Simulation summary

r2SCAN gives Au$_{2}$CaIn$_{2}$Mg (P-3m1) a ΔH$_{f}$ of -0.6 eV per atom.

mBEEF predicts that P$_{2}$Sn$_{2}$Te$_{5}$ (P-3m1) (remark: doubtful: it includes the strain energy of another functional's geometry) has a ΔH$_{f}$ of 0.1 eV per atom.

HSE06 gives AlLu (Pm-3m) a ΔH$_{f}$ of -0.4 eV per atom.

HSE06 predicts that AuInIrZr (F-43m) has a ΔH$_{f}$ of -0.5 eV per atom.

r2SCAN predicts that HgZn2SeTe2 (Imm2) has a ΔH$_{f}$ of -0.5 eV per atom.

r2SCAN gives Cu2SiS2Se (Imm2) a ΔH$_{f}$ of -0.5 eV per atom.

r2SCAN+rVV10 predicts that Cd3NCl2I (Pm) has a ΔH$_{f}$ of -0.6 eV per atom.

WC predicts that LiRhSSe (R3m) has a ΔH$_{f}$ of -0.7 eV per atom.

PBEsol gives dicopper tin trisulfide (Cu$_{2}$SnS$_{3}$) (Imm2) a ΔH$_{f}$ of -0.4 eV per atom. When Cu2SnS3 (Cc) is measured, the formation enthalpy is -263.8 kJ/mol, or -0.4557 eV/atom (powder, measured enthalpy of 2CuS + SnS reaction).

TM predicts that BaAgSn3 (I4mm) has a ΔH$_{f}$ of -0.5 eV per atom.

BEEF-vdW predicts that K$_{5}$PS (P4/mmm) has a ΔH$_{f}$ of -0.6 eV per atom.

PBEsol predicts that H$_{6}$K$_{2}$Pd (Fm-3m) has a ΔH$_{f}$ of -0.3 eV per atom.

r2SCAN predicts that AlGa$_{3}$NP$_{2}$Sb (Pmm2) has a ΔH$_{f}$ of -0.4 eV per atom.

HSE06 predicts that WTi2C3 (Amm2) (remark: doubtful: it includes the strain energy of another functional's geometry) has a ΔH$_{f}$ of -0.1 eV per atom.

optB88-vdW gives Cs$_{2}$LiNaSeTe (I2$_{1}$2$_{1}$2$_{1}$) (remark: doubtful: it includes the strain energy of another functional's geometry) a ΔH$_{f}$ of -1.2 eV per atom.

HSE06 gives SSe$_{5}$Ti$_{2}$Zr (Cm) (remark: doubtful: it includes the strain energy of another functional's geometry) a ΔH$_{f}$ of -1.4 eV per atom.

PBEsol gives lithium tetraiodoaluminate (LiAlI$_{4}$) (I-4) a ΔH$_{f}$ of -1.1 eV per atom.

WC gives Rb2LaBiTe4 (P2/m) a ΔH$_{f}$ of -1.0 eV per atom.

r2SCAN predicts that InLaOTe$_{2}$ (Aem2) has a ΔH$_{f}$ of -1.8 eV per atom.

MS-B86bl predicts that RuTi$_{2}$W (Fm-3m) has a ΔH$_{f}$ of -0.3 eV per atom.

HSE06 predicts that Cd$_{2}$Hg$_{2}$Se$_{3}$Te (P3m1) has a ΔH$_{f}$ of -0.5 eV per atom.

vdW-DF-cx predicts that PtNiSi (P4/nmm) (remark: doubtful: it includes the strain energy of another functional's geometry) has a ΔH$_{f}$ of -0.7 eV per atom.

RPA@r2SCAN gives Al$_{3}$As$_{2}$BN$_{2}$ (P3m1) a ΔH$_{f}$ of -0.6 eV per atom.

r2SCAN gives Au$_{2}$GeTe$_{3}$ (Imm2) a ΔH$_{f}$ of 0.0 eV per atom.

r2SCAN gives PtSb2 (Fm-3m) a ΔH$_{f}$ of -0.2 eV per atom. Measurements on PtSb2 (Pa-3) find a formation enthalpy of -159.6 kJ/mol (powder, high-temperature direct synthesis calorimetry).

PET-OMAD-S (machine-learned potential) predicts that AgIr$_{2}$Zn$_{3}$ (Cmmm) has a ΔH$_{f}$ of -0.2 eV per atom.

r2SCAN gives MgYCu2 (P4/mmm) a ΔH$_{f}$ of -0.1 eV per atom.

HSE06 predicts that AgBGeO$_{4}$ (I-4) has a ΔH$_{f}$ of -1.7 eV per atom.

PET-OMAD-S (machine-learned potential) predicts that HfN$_{4}$Ti$_{2}$V (I4/mmm) (remark: not the ground state) has a ΔH$_{f}$ of -1.7 eV per atom.

LDA predicts that Se$_{2}$Te$_{2}$TiZr (P3m1) (remark: doubtful: it includes the strain energy of another functional's geometry) has a ΔH$_{f}$ of -1.0 eV per atom.

PBEsol gives CaSeTe$_{3}$Zn$_{3}$ (R3m) a ΔH$_{f}$ of -0.7 eV per atom.

MACE-MPA-0 (machine-learned potential) gives zirconium digermanide (ZrGe$_{2}$) (Cmcm) a ΔH$_{f}$ of -0.6 eV per atom.